DFT results

[PBE+U] Cu6Eu2Si5 in I4/mmm: max. atomic spin moment m_s = 6.660 Bohr magnetons
[DFT-LDA] GdScO3 in P3m1: max. atomic spin moment m_s = 6.765 Bohr magnetons
[PBE+U] VTl3Li2F9 in Pmc21: max. atomic spin moment m_s = 0.990 Bohr magnetons
[r2SCAN meta-GGA] Cu4CrMn3O8 in R-3m: max. atomic spin moment m_s = 3.960 Bohr magnetons
[PW91] TiFeO3 in R3c: max. atomic spin moment m_s = 3.612 Bohr magnetons; vs lab value: TiFeO3 (R-3): ordered moment 4 μB (for Fe, approximate, neutron diffraction)
[DFT (PBEsol)] V2AgSb3 in P-4m2, on the lattice of AgHf2Sb3: max. atomic spin moment m_s = 1.228 Bohr magnetons
[DFT-LDA] Fe3Pt2Ni3 in P4mm: max. atomic spin moment m_s = 2.732 Bohr magnetons
[r2SCAN meta-GGA] CoCsTe2O8 in C2/m: max. atomic spin moment m_s = 3.060 Bohr magnetons
[DFT (PBEsol)] melilite-type CoBa2Si2O7: max. atomic spin moment m_s = 2.542 Bohr magnetons
[DFT-LDA] VLaO3 in Pm-3m (remark: not the ground state; doubtful): max. atomic spin moment m_s = 0.000 Bohr magnetons; vs lab value: VLaO3 (distorted perovskite): ordered moment 1.3 μB (for V, 4.2 K, neutron diffraction)
[PBE+U] VTeO3F in P21/m: max. atomic spin moment m_s = 1.920 Bohr magnetons
[DFT (PBE)] Mn4YLa3Ge4 in P4mm: max. atomic spin moment m_s = 3.250 Bohr magnetons
[DFT (PBEsol)] La2FeAlO6 in R-3, +2.4% uniaxial strain along [1-100] (remark: doubtful: the cells may be in different spin or electronic states, so their differences needn't come from the stated change): max. atomic spin moment m_s = 3.956 Bohr magnetons, E_strain = 3.269 meV atom⁻¹, σ_uniaxial (tensile > 0) = 5.571 GPa
[r2SCAN meta-GGA] RuV3Ca4O12 in I4/mmm: max. atomic spin moment m_s = 0.710 Bohr magnetons
[DFT (PBE)] ZrFe6Al6 in Immm: max. atomic spin moment m_s = 1.810 Bohr magnetons
[PBE+U] AlNiCuF6 in P321: max. atomic spin moment m_s = 1.830 Bohr magnetons
[r2SCAN meta-GGA] MnNa6O4 in P63mc: max. atomic spin moment m_s = 4.340 Bohr magnetons
[PBE+U] La2TiFeO6 in P4/mmm (remark: doubtful): max. atomic spin moment m_s = 3.992 Bohr magnetons
[WC] NiAs2O6 in P-31m: max. atomic spin moment m_s = 1.614 Bohr magnetons; vs lab value: ordered moment 2.11 μB (for Ni, neutron powder diffraction)
[PBE+U] FeY2SbO7 in Imma: max. atomic spin moment m_s = 4.300 Bohr magnetons
[HSEsol] HfFe2BaO6 in P4/mmm: max. atomic spin moment m_s = 4.229 Bohr magnetons
[DFT (PBE)] Cd8Cr4Lu in I4/mmm: max. atomic spin moment m_s = 3.480 Bohr magnetons
[DFT (PBE)] Co21Cr2B6 in Fm-3m: max. atomic spin moment m_s = 1.680 Bohr magnetons
[PBE+U] V11NaO17 in Cm: max. atomic spin moment m_s = 1.910 Bohr magnetons
[DFT (PBE)] Fe8V8Hf6Si7 in Fm-3m: max. atomic spin moment m_s = 0.730 Bohr magnetons
[PBEsol+U] MnRb2Te2 in Ibam, at 2 GPa: max. atomic spin moment m_s = 4.420 Bohr magnetons
[rVV10] CuH4CoO4 in P-1, +0.8% uniaxial strain along [100]: max. atomic spin moment m_s = 2.544 Bohr magnetons, E_strain = 0.105 meV atom⁻¹, σ_uniaxial (tensile > 0) = 0.529 GPa
[PBE+U] Ru4Co3BaO12 in Im-3: max. atomic spin moment m_s = 2.460 Bohr magnetons
[DFT (PBEsol)] MoLiP2O8 in P21/c: max. atomic spin moment m_s = 0.497 Bohr magnetons
[revTPSS] Cr3LiO8 in Pnnm, spins ferromagnetic: max. atomic spin moment m_s = 2.624 Bohr magnetons
[DFT (PBEsol)] GaCrO3 in R32, +2.25% biaxial strain in the (0001) plane: max. atomic spin moment m_s = 2.649 Bohr magnetons, E_strain = 11.10 meV atom⁻¹, average in-plane stress (σ_xx + σ_yy)/2 (tensile > 0) = 8.389 GPa
[DFT (PBE)] Sc3HfV6Si6 in Amm2: max. atomic spin moment m_s = 0.400 Bohr magnetons